Computed values

When NaSbTe2 (alloy, Fm-3m) is measured, the band gap is 0.47 eV. DFT (r2SCAN) predicts that rhombohedral NaSbTe2 in R-3m, no. 166 has a calculated smallest direct gap of 1.271 eV. PET-OMAD-S (machine-learned potential) gives monoclinic ordered Hf0.5Zr1.5CN in Cm, no. 8 a frequency of the lowest Γ-point optical mode (negative values denote imaginary frequencies) of 142.5 cm⁻¹. MACE-MPA-0 (machine-learned potential) predicts that orthorhombic Ni-Ag compound Ni3Ag in Cmmm, no. 65 (remark: without LO-TO splitting) has an ω_max(Γ) of 266 cm⁻¹. DFT (PBEsol) predicts that tetragonal ordered Sc0.5Ga0.5BN2 in P-42m, no. 111 has an electron band mass of 1.12 m_0. PET-MAD-S 1.6 (machine-learned potential) gives HfTeF2 in P4/mmm (+2% biaxial strain in the (001) plane) a strain energy per atom of 13.02 meV atom⁻¹ and a mean in-plane normal stress in the tension-positive convention of 4.132 GPa. In the lab, BAs (F-43m) shows a density of 5.22 g/cm³ and a = 4.777 Å (cubic, 298 K). DFT (PBE) predicts that zinc-blende BAs has a mass density of 5.102 g/cm^3, an average nearest-neighbor distance of 2.085 Å, a unit-cell parameter a of 4.815 Å and an average nearest-neighbor distance at the 4-coordinate As site of 2.085 Å. DFT (PBEsol) predicts that tetragonal PbGeSi14 in P-42m, no. 111 has a heat of formation of 0.09 eV per atom. Measurements on CdS (P63mc) find a volume of 25.12 Å³/atom (diffraction). CHGNet 0.3.0 (machine-learned potential) gives greenockite (CdS) a volume per atom of 26.2 A^3/atom.